| Formula | Space group | System | Method | Remark | Result | expt. |
|---|---|---|---|---|---|---|
| rocksalt YN | - | - | r²SCAN | - | Voigt-Reuss-Hill Poisson ratio ν_VRH 0.198; longitudinal wave velocity of the polycrystalline aggregate 7.658 km s⁻¹; S-wave velocity of the polycrystalline material 4.700 km s⁻¹; ΘD (elastic) 630.9 K | - |
| laitakarite (Bi4Se3) | R-3m | +2% biaxial strain in the (10-10) plane, other dimensions held | r2SCAN+D3(BJ) | - | calculated band gap 0.00 eV | - |
| inverse perovskite Sc3InN | - | -1.2% isotropic strain within the (111) plane | vdW-DF-cx | - | density of states within about 0.2 eV of the Fermi energy 0.467 states/eV per atom | - |
| ReMoTe4 | - | nanosheet | rSCAN | - | WF 4.51 eV | - |
| MnGe | Pm-3m | - | SCAN | - | magnetic moment per atom 1.89 μB/atom | MnGe (B20, P213): saturation moment per atom = 0.95 μB (in a saturating field, 5 K, approximate; field-induced technical saturation above about 13 T, helimagnet, magnetization curves) |
| Ta5Ga6 | Cmmm | at a pressure of 20 GPa | PET-OMat-S (machine-learned potential) | - | volume per atom 14.9 A^3/atom | - |
| LuRu2GaC | Cmcm | - | rVV10 | - | density of states within about 0.2 eV of the Fermi energy 0.472 states/eV per atom | - |
| KBaAs | F-43m | on the lattice of KBaSb | LAK | - | me* 0.24 m₀ | - |
| defect chalcopyrite MnGa2Se4 | - | under uniaxial strain of +1% in the [001] direction, other dimensions fixed | GGA-PBEsol | - | maximum site-projected spin moment 4.066 μ_B; median optical transition energy 4.372 eV; energy relative to the unstrained structure 0.280 meV/atom; uniaxial stress (+ tensile, − compressive) 0.583 GPa | unstrained MnGa2Se4 (I-4): ordered moment = 4.8 μB (for Mn, neutron powder diffraction at 4.2 and 3 K) |
| Mg2PbZnS4 | Pm | - | DFT-LDA | - | me* 0.50 m₀ | - |
| ZnSeO4 | I41/a | ε_[100] = +1.5%, uniaxial | HSE06+D3(BJ) | - | calculated smallest valence-to-conduction band gap at the same k-point 4.270 eV; median optical transition energy 11.31 eV | - |
| ordered PbS0.5Se0.5 | P4/mmm | - | GGA-PBEsol | - | volume per atom 27.1 A^3/atom | - |
| Co2Pd5Cu | I4/mmm | - | PBEsol+DMFT | - | largest screened d-shell local moment in the paramagnetic phase 1.878 μ_B; maximum equal-time d-shell moment 1.981 μ_B | - |
| Al4BN4Sb | R3m | - | rSCAN | - | calculated band gap 0.00 eV | - |
| ordered Ba0.75Ca0.25Se | P4/mmm | - | r²SCAN | - | bulk modulus B0 41 GPa | - |
| Al2SnSe | I-42d | - | WC | doubtful | hole effective mass mh* harmonically averaged over directions 0.482 m₀ | - |
| D022 VPt3 | I4/mmm | -3% uniaxial strain along [001] | r²SCAN | - | a 3.907 angstrom; cell parameter along the c axis 7.674 angstrom; mass density 18.04 g/cm³; average nearest-neighbor distance 2.738 angstrom; min. Pt–1NN distance 2.738 angstrom; longest Pt bond length in the first coordination shell 2.762 angstrom | unstrained VPt3 (I4/mmm): a = 3.846, c = 7.796 Å |
| SrP | C2/m | - | SevenNet-0 (machine-learned potential) | - | volume per atom 31.2 A^3/atom | SrP (P-62m): volume = 28.14 Å³/atom (diffraction) |
| Pb2LaBiO6 | C2/m | - | SevenNet-0 (machine-learned potential) | - | bulk modulus B0 99 GPa | - |
| Na2MgH4 | I4/mmm | - | GGA-PBEsol | - | calculated band gap 3.27 eV | - |
| NiAgB2F8 | P-3m1 | - | r²SCAN | - | mass density 3.532 g/cm³; average nearest-neighbor distance 1.571 angstrom; a 5.135 angstrom; cell parameter along the c axis 7.002 angstrom; mean bond length between the Ni site and its 6 nearest neighbours 2.143 angstrom | - |
| Cr3GaC2 | P63/mmc | ε_[11-20] = +0.5%, uniaxial | GGA-PBEsol | - | volume per atom 10.1 A^3/atom | - |
| PtCd8 | I4/mmm | - | PET-OMAD-S (machine-learned potential) | without LO-TO splitting | highest optical phonon frequency at Γ 150 cm^-1 | - |
| LaPtIn4Ga2 | P4/mmm | biaxially strained by +3% in the (001) plane, cell otherwise fixed | r²SCAN | - | average nearest-neighbor distance 2.810 angstrom; min. Ga–1NN distance 2.426 angstrom; longest Ga bond length in the first coordination shell 2.426 angstrom | - |